{"compound": "TaVS4", "space_group": "No. 187", "system": "Sb_Ta, substituted fraction x = 1/4", "method": "PBE+D3(BJ)", "a-axis length [Å]": 3.277, "c-axis lattice parameter [Å]": 11.78, "average distance from the impurity site to the 6 nearest atoms [Å]": 2.597, "lattice volume change on a per-atom basis [%]": 2.651}
{"compound": "TiNbN2", "space_group": "No. 187", "system": "(11-20) slab, 7.3 Å thick film", "method": "PBE", "magnetic moment [μ_B/atom]": 0.06}
{"compound": "Ag2Cu3Cl4Br", "space_group": "R3m", "method": "PET-OMat-S (machine-learned potential)", "remark": "without LO-TO splitting", "highest-frequency Γ mode without LO–TO splitting [cm^-1]": 250}
{"compound": "alpha-Bi2O3", "space_group": "No. 14", "method": "PBEsol", "volume [Å3/atom]": 16.2, "measured": "volume = 16.47 Å³/atom (diffraction)"}
{"compound": "TaZrCN", "space_group": "No. 156", "method": "PBE", "average DOS within approximately ±0.4 eV of the Fermi level [states/eV per atom]": 0.609}
{"compound": "Nb4AsP3", "space_group": "No. 5", "method": "r²SCAN", "remark": "doubtful: the average over energy may be far from the value at the Fermi level itself, and can even change the other way", "average DOS within approximately ±0.4 eV of the Fermi level [states/eV per atom]": 0.232}
{"compound": "GaVC2", "space_group": "No. 186", "system": "(10-10) slab, 14.3 Å thick film", "method": "optB88-vdW", "E_vac − E_CBM [eV]": 3.92}
{"compound": "3C-SiC", "system": "(110) slab, d_slab = 9.2 Å, hydrogen termination", "method": "HSE06@PBE", "E_vac − E_CBM [eV]": 2.74}